- MgSnAs2 in R3m, (11-20) facet, 4.3 Å film: RPBE CBM depth below vacuum 3.94 eV
- Zn3Si2GeN6 in C2/m: DFT-LDA volume 8.7 Å³/atom
- AlB3N4, isolated sheet: DFT-LDA CBM depth below vacuum 1.71 eV
- LaPtSb in F-43m: GGA-PBEsol unit cell dimension a 6.765 angstrom
- Al5GaAs6 in P31m, (10-10) facet, 12.1 Å film: HSE06@PBE ionization potential 5.71 eV
- YCoGa5 in P4/mmm: GGA-PBE unit cell dimension a 4.225 angstrom, lattice parameter c 6.839 angstrom; vs experiment: a = 4.213, c = 6.793 Å (HoCoGa5-type tetragonal, single crystal, 296 K, single-crystal X-ray diffraction)
- Si2CSn in I-42d: r2SCAN+D3(BJ) volume 16.8 Å³/atom
- YScIn2N4 in C2/m: HSE calculated band gap E_g 2.77 eV
- Mg3P2 in Pn-3m, (111) facet, 10.4 Å film: r²SCAN CBM depth below vacuum 2.53 eV
- Au in I4/mmm, (100) facet, 5.1 Å film: GGA-PBE workfunction 4.79 eV; vs experiment: Au (Fm-3m): work function = 5.22 eV ((100) face)
- Ni2SiGe in Pmc21, (010) facet, 11.3 Å film: GGA-PBE N(E) within ~0.2 eV of E_F 0.504 states/eV per atom
- Ge2SiN4 in Cc, neutral N vacancy (site 2 of 4), 28-atom cell: r²SCAN calculated largest energy gap near the Fermi level 0.795 eV, calculated electronic gap between occupied and empty levels 0.425 eV
- Ca2MgCdSi4O12 in C2: mBJ hole effective mass (harmonic mean over directions) 3.539 mₑ
- Ta2NbCN2 in Amm2: GGA-PBE volume 11.8 Å³/atom
- In3AlGa2P3As3 in P31m: r²SCAN hole effective mass (harmonic mean over directions) 0.187 mₑ, Voigt–Reuss–Hill shear modulus 37.87 GPa, Young's modulus (Voigt–Reuss–Hill average) 96.02 GPa, maximum zone-centre phonon frequency ω_max of the modelled cell 361.6 cm-1, ν_H 0.268, empirically predicted hardness H_V 5.719 GPa
- CdHg4Te5 in I-4m2, (100) facet, 7.1 Å film: GGA-PBE surface formation energy 0.15 J/m^2